DFT results

hybrid DFT (HSE06) predicts that wolframite-type magnesium molybdate has a calculated min. direct gap of 3.94 eV. Measurements on MgMoO4 (C2/m) find a band gap of 4.97 eV (single crystal, optical absorption edge).
r²SCAN+rVV10 gives Cu3AsS4 (I-42m) a D<sub>calc</sub> of 4.57 g/cm3, an energy relative to competing phases of 24 meV atom⁻¹ and a cohesive energy per atom of 3.75 eV per atom. In experiments on it, the density is 4.4 g/cm³ (luzonite).
DFT (r2SCAN) predicts that Ca<sub>4</sub>OsN<sub>4</sub>(01-1) (#2) has a surface energy γ of 0.99 J m-2.
DFT (r2SCAN) gives La3BiCu2O8 (Amm2) a magnetic moment per atom of 0.00 μ_B/atom.
DFT (r2SCAN) gives perovskite calcium titanium trioxide (#62) a K<sub>0</sub> of 191 GPa. Experimentally, it has a bulk modulus of 167.1 GPa (polycrystal, pulse-echo ultrasonics).
DFT (r2SCAN) gives Ca<sub>4</sub>RuN<sub>4</sub>(01-1) (#2) a surface energy γ of 1.01 J m-2.
r²SCAN+rVV10 predicts that Mg3(BO3)2 (Pnnm) has a shear modulus of 88 GPa and an E-modulus of 218 GPa.
r²SCAN+rVV10 with the RPA's correction predicts that a neutral Pb vacancy in CaPbTe2 (P4/mmm) has a lead vacancy energy E<sub>vac</sub> with the random-phase approximation (RPA) correction of 2.35 eV.
DFT (r2SCAN) gives HfTa<sub>4</sub>Mo<sub>5</sub>(105) (#123) a surface energy γ of 2.70 J m-2.
G0W0 with spin-orbit coupling predicts that SrPbSiO<sub>4</sub> (#19) has a calculated band-gap energy of 5.44 eV.
r²SCAN+U predicts that Zn4Cr3W(P2O7)4 (P1) has a D<sub>calc</sub> of 4.32 g/cm3 and an energy relative to competing phases of 72 meV atom⁻¹.
hybrid DFT (HSE06) predicts that Bi<sub>2</sub>O<sub>2</sub>(SeO<sub>4</sub>) (#15) has a calculated band-gap energy of 3.68 eV.
DFT (r2SCAN) gives Ta<sub>3</sub>Mo (#71) a V/N of 17.4 Å³/atom.
DFT (r2SCAN) predicts that HfCuGa (#194) has a particle elongation (Gibbs–Wulff construction) of 1, a flatness of the equilibrium crystal habit of 1.22, an area-weighted mean surface energy from the Wulff construction of 1.78 J m-2, a formation energy of a 5 nm nanoparticle of -0.196 eV per atom and a sphericity of the equilibrium crystal shape of 0.94.
DFT (r2SCAN) predicts that AlSiCN (#31) has a D<sub>calc</sub> of 3.24 g/cm3, an energy relative to competing phases of 53 meV atom⁻¹ and a cohesive energy per atom of 6.08 eV per atom.
DD-RSH-CAM with spin-orbit coupling gives ilmenite magnesium metastannate a calculated band-gap energy of 6.03 eV. As measured, MgSnO3 (phase not stated) has an optical gap of 3.38 eV (film, direct allowed, spray-deposited from 1:1 Mg:Sn solution, annealed at 500 C, Tauc plot).